DFT results

Formula, Space group, Theory, Result, experiment
triclinic GdLi₂Nb₂₀O₃₂Sc, "P1, triclinic", HSE06 hybrid DFT, theoretical direct band gap 1.06 eV; density 5.98 g/cm3; signed distance to the hull of all other phases (positive above) 106 meV/atom, -
rhombohedral Ba₂K₂O₁₂Ta₂TiZr, "R-3m, rhombohedral", HSE06 hybrid DFT, theoretical direct band gap 3.60 eV, -
CuInMo2O8, P-1, HSE06 hybrid DFT, theoretical direct band gap 2.69 eV; theoretical Eg^SOC 2.61 eV, -
K2Zn3Se4, P-4m2, HSE06 hybrid DFT, theoretical direct band gap 2.16 eV, "K2Zn3Se4 (P2/c): band gap 3.0 eV (powder, diffuse reflectance)"
ZrWTeO8, P2, HSE06 hybrid DFT, theoretical direct band gap 4.52 eV; theoretical Eg^SOC 4.43 eV, -
orthorhombic Cu₂HgSnTe₄, "Pnma, orthorhombic", r2SCAN+rVV10, theoretical direct band gap 0.05 eV, -
ZnAlSbTe, P2221, r2SCAN+rVV10, theoretical direct band gap 1.41 eV, -
tetragonal Ge₂P₂Zn, "I4₁/amd, tetragonal", HSE06 hybrid DFT, theoretical direct band gap 0.20 eV, -
cubic ordered In₀.₂₅Ga₀.₇₅Sb, "P-43m, cubic", HSE06 hybrid DFT, theoretical direct band gap 0.52 eV, "In0.25Ga0.75Sb (alloy, F-43m): band gap 0.5 eV (polycrystal, 300 K, electrical and optical)"
TiWMn2Fe2Si2, I-42d, HSE06 hybrid DFT, theoretical direct band gap 0.69 eV; theoretical Eg^SOC 0.63 eV, -
tetragonal CaMgTe₂, "I-42d, tetragonal", HSE06 hybrid DFT, theoretical direct band gap 3.56 eV; theoretical Eg^SOC 3.33 eV, -
CsGa(SeO4)2, C2/m, HSE06 hybrid DFT, theoretical direct band gap 5.24 eV, -
tetragonal MgP₄Si₂Zn, "I-4, tetragonal", HSE06 hybrid DFT, theoretical direct band gap 2.01 eV, -
rhombohedral BiS₂Tl, "R-3m, rhombohedral", r2SCAN+rVV10, theoretical direct band gap 0.60 eV, band gap 0.4 eV
Ce2HfO5, C2/c, HSE06 hybrid DFT, theoretical direct band gap 2.49 eV; theoretical Eg^SOC 2.43 eV, -
trigonal CaO₆SnTe, "P-31c, trigonal", HSE06 hybrid DFT, theoretical direct band gap 4.80 eV, -